{"formula": "dolomite CaMg(CO3)2", "sg": "R-3, no. 148", "xc": "SCAN", "volume [Å³ per atom]": 10.5, "experiment": "volume = 10.67 Å³/atom (297 K, diffraction)"}
{"formula": "C15 TaV2", "sg": "Fd-3m", "xc": "DFT (LDA)", "lattice constant a [Å]": 6.986, "experiment": "a = 7.16 Å (MgCu2 type, neutron diffraction)"}
{"formula": "cubic KTaO3", "xc": "revTPSS", "isotropic shear modulus [GPa]": 129, "isotropic Young's modulus [GPa]": 318, "isotropic Poisson's ratio": 0.235, "elastic constant C11 [GPa]": 448, "elastic constant C12 [GPa]": 76.0, "elastic constant C13 [GPa]": 76.0, "experiment": "shear modulus = 124 GPa, Young's modulus = 316 GPa, Poisson's ratio = 0.27, C11 = 431 GPa (cubic, single crystal, 298 K), C12 = 102.7 GPa (cubic perovskite, single crystal, Brillouin scattering)"}
{"formula": "C15 HfV2", "sg": "Fd-3m", "xc": "RPBE", "spin moment of V [μB]": 0.30}
{"formula": "matlockite-type PbBrF", "xc": "revTPSS", "volume [Å³ per atom]": 22.2, "experiment": "volume = 22.10 Å³/atom (diffraction)"}
{"formula": "Ba3Er2P4S16", "sg": "Pbcn, no. 60", "case": "using the r²SCAN-relaxed structure", "xc": "hybrid DFT (HSE06)", "remark": "4f levels left out", "computed band gap [eV]": 3.41}
{"formula": "wurtzite-derived Zn2PN3", "xc": "MS2", "volume [Å³ per atom]": 10.4}
{"formula": "LuSi", "sg": "Cmcm, no. 63", "xc": "revPBE", "lattice constant a [Å]": 4.178, "lattice constant b [Å]": 10.339, "lattice constant c [Å]": 3.779, "experiment": "a = 4.15, c = 3.75 Å (on the paper's own axes)"}
{"formula": "CoB", "sg": "Pnma, no. 62", "xc": "DFT-PBEsol", "formation energy [eV per atom]": -0.48}
{"formula": "Ta3N5", "sg": "Cmcm, no. 63", "xc": "DFT (LDA)", "formation energy [eV per atom]": -1.35, "experiment": "formation enthalpy = -849.8 kJ/mol (powder, high-temperature oxide melt drop solution calorimetry)"}
{"formula": "β-HfB2O5", "xc": "MS2", "formation energy [eV per atom]": -2.88}
{"formula": "α-Bi2Mo3O12", "xc": "hybrid DFT (HSE06)", "lattice constant a [Å]": 7.731, "lattice constant b [Å]": 11.601, "lattice constant c [Å]": 12.064, "cell angle β [degrees]": 113.85}
{"formula": "α-GeSe", "xc": "r2SCANh", "static dielectric constant": 15.3}
{"formula": "orthorhombic CaTa2O6", "case": "using the r²SCAN-relaxed structure", "xc": "r2SCAN with spin-orbit coupling, by independent particles and with the shift to HSE06's gap, where absorption reaches 1 per μm", "computed optical gap [eV]": 5.24, "experiment": "CaTa2O6 (phase not stated): band gap = 4.0 eV"}
{"formula": "SmPd2Al3", "sg": "P6/mmm, no. 191", "xc": "DFT (LDA)", "formation energy [eV per atom]": -0.88}
{"formula": "Ag5IO6", "sg": "R-3c, no. 167", "xc": "DFT-PBEsol", "volume [Å³ per atom]": 13.3, "experiment": "volume = 13.63 Å³/atom (diffraction)"}
{"formula": "gupeiite (Fe3Si)", "xc": "r2SCANh", "volume [Å³ per atom]": 11.3, "experiment": "volume = 11.34 Å³/atom (diffraction)"}
{"formula": "CsCl-type HfCo", "xc": "RPBE", "spin moment of Hf [μB]": 0.08, "spin moment of Co [μB]": 1.15}
{"formula": "trigonal Li2ZrF6", "xc": "r2SCAN+D4", "highest phonon at Γ with LO-TO splitting [cm⁻¹]": 638}
{"formula": "CoS2", "sg": "Pa-3, no. 205", "xc": "DFT (r2SCAN)", "cohesive energy [eV per atom]": 3.98}
{"formula": "FeB-type TiB", "xc": "HSE06+D3", "net magnetic moment [μB per atom]": 0.00}
{"formula": "B2 ScRh", "sg": "Pm-3m, no. 221", "xc": "MS2", "lattice constant a [Å]": 3.206, "experiment": "a = 3.206 Å (experimental lattice constant quoted from earlier work)"}
{"formula": "wurtzite ZnO", "sg": "P63mc, no. 186", "xc": "DFT-PBE", "bulk modulus [GPa]": 129, "experiment": "bulk modulus = 144 GPa (wurtzite, single crystal, average computed from measured stiffnesses)"}
{"formula": "beryllonite (NaBePO4)", "sg": "P21/c", "xc": "r2SCAN+rVV10", "cohesive energy [eV per atom]": 5.56}